DFT-PBE predicts that Sm3InN [Pm-3m] has a lattice parameter a of 5.008 Å, a ρ_calc of 7.666 g/cc, an average distance from each atom to its closest neighbor of 2.712 Å and an average distance between Sm and its 2 nearest neighbours of 2.504 Å. When Sm3InN (Pm-3m) is measured, a = 4.908 Å (diffraction).
DFT-PBE gives a vanadium-for-Ti substitution in HfTiO4 (hafnium titanate) [P21212] (1 in 4) a lattice parameter a of 4.728 Å, a b of 5.128 Å, a lattice constant c of 5.664 Å, an average of the 6 shortest interatomic distances from the doping site of 1.978 Å and an atomic volume change ΔΩ/Ω_0 of -0.038 %.
r2SCAN+D3(BJ) predicts that Sb substituting for S (next to 3 Hf) in HfSnS2Se2 [P3m1] (1 in 8) has a lattice parameter a of 3.738 Å, a lattice constant c of 12.01 Å, an average of the 3 shortest interatomic distances from the doping site of 2.882 Å and an atomic volume change ΔΩ/Ω_0 of 0.070 %.
DFT-PBE gives defect chalcopyrite manganese gallium sulfide a lattice parameter a of 5.483 Å and a lattice constant c of 10.47 Å. Experiment gives it a = 5.46 Å (single crystal, X-ray diffraction).
DFT-r2SCAN gives Hf2ZrTiO8 [I-42m] a lattice parameter a of 5.010 Å and a lattice constant c of 10.41 Å.
DFT-PBE predicts that As(Te) in Sn3Se2Te [P-3m1] (1 in 4) has a lattice parameter a of 4.315 Å, a lattice constant c of 10.71 Å, an average of the 6 shortest interatomic distances from the doping site of 2.986 Å and an atomic volume change ΔΩ/Ω_0 of -1.526 %.
DFT-PBEsol gives In2Ga4P5As [Pm] a lattice parameter a of 6.894 Å, a b of 3.964 Å and a lattice constant c of 9.738 Å.
DFT-PBE gives Ti2IrCo [P4/mmm] a lattice parameter a of 2.993 Å and a lattice constant c of 6.358 Å.
r2SCAN+D3(BJ) predicts that P(S) in Sn2SSe3 [P2/m] (1 in 4) has a lattice parameter a of 6.611 Å, a b of 3.814 Å, a lattice constant c of 12.07 Å, an average of the 3 shortest interatomic distances from the doping site of 2.590 Å and an atomic volume change ΔΩ/Ω_0 of -0.636 %.
PBE+D3(BJ) predicts that GeSSe [P21/m] has a lattice parameter a of 5.837 Å, a b of 3.505 Å, a lattice constant c of 6.068 Å, a ρ_calc of 4.914 g/cc, an average distance from each atom to its closest neighbor of 2.461 Å and a conventional unit-cell parameter β of 90.64 deg. In experiments on GeSSe (α), the density is 4 g/cm³.
DFT-r2SCAN predicts that Ta3Hf2C5 [I4/mmm] has a lattice parameter a of 3.205 Å and a lattice constant c of 22.62 Å.
DFT-PBEsol predicts that wurtzite indium monoarsenide has a lattice parameter a of 4.298 Å, a lattice constant c of 7.064 Å, a ρ_calc of 5.577 g/cc, an average distance from each atom to its closest neighbor of 2.636 Å and an average distance between In and its 4 nearest neighbours of 2.637 Å. Experiment gives InAs (P63mc) a = 4.274 Å (wurtzite). Experiment gives InAs (phase not stated) a density of 5.67 g/cm³ (single crystal, 4 K).
PBE+D3(BJ) gives Pb2BrI3 [P3m1] a lattice parameter a of 4.519 Å and a lattice constant c of 13.63 Å.
DFT-PBE predicts that AlInO3 [R3c] has a lattice parameter a of 5.199 Å and a lattice constant c of 13.52 Å.
DFT-PBE predicts that delta′-niobium(III) nitride [P63/mmc] has a lattice parameter a of 2.983 Å and a lattice constant c of 5.564 Å. Measurements on it find a = 2.968, c = 5.535 Å (δ', anti-NiAs type, nominal formula, NbNx).
DFT-PBEsol gives K2ClBr [R-3m] a lattice parameter a of 4.522 Å, a lattice constant c of 22.21 Å, a ρ_calc of 2.451 g/cc, an average distance from each atom to its closest neighbor of 3.176 Å and a minimum interatomic distance of 3.150 Å.
DFT-r2SCAN gives O(H) in epsilon-titanium(II) hydride (6.25% O) a lattice parameter a of 3.152 Å, a lattice constant c of 4.458 Å, an average of the 10 shortest interatomic distances from the doping site of 2.152 Å and an atomic volume change ΔΩ/Ω_0 of 3.649 %.
DFT-PBE gives Ge(P) in Ga2PSb [P-4m2] (1 in 8) a lattice parameter a of 4.141 Å, a lattice constant c of 5.909 Å, an average of the 4 shortest interatomic distances from the doping site of 2.492 Å and an atomic volume change ΔΩ/Ω_0 of 0.584 %.
DFT-PBEsol predicts that Sc2InAl2N5 [C2/m] has a lattice parameter a of 10.11 Å, a b of 3.097 Å and a lattice constant c of 7.597 Å.
DFT-PBEsol gives ScV2N2Br [P-6m2] a lattice parameter a of 3.072 Å and a lattice constant c of 9.289 Å.
DFT-PBE predicts that Zn substituting for Si (next to 2 Ge, 3 Si and 5 W) in W3MoGe2Si6 [Imm2] (8.33% Zn) has a lattice parameter a of 4.602 Å, a b of 4.601 Å, a lattice constant c of 16.08 Å, an average of the 10 shortest interatomic distances from the doping site of 2.675 Å and an atomic volume change ΔΩ/Ω_0 of 0.647 %.
DFT-PBE gives NiPt3Si4 [I4mm] a lattice parameter a of 4.789 Å and a lattice constant c of 9.848 Å.
DFT-PBEsol gives CoB (cobalt monoboride) [Pnma] a lattice parameter a of 5.078 Å, a b of 3.049 Å, a lattice constant c of 3.884 Å, a ρ_calc of 7.702 g/cc, an average distance from each atom to its closest neighbor of 1.953 Å and a minimum interatomic distance of 1.844 Å. Measurements on CoB (Pnma) find a = 5.25, b = 3.042, c = 3.956 Å (powder X-ray diffraction, on the paper's own axes) and a density of 7.25 g/cm³ (orthorhombic).
DFT-PBEsol predicts that LiAgSe [P21] has a lattice parameter a of 4.105 Å, a b of 7.865 Å and a lattice constant c of 6.751 Å.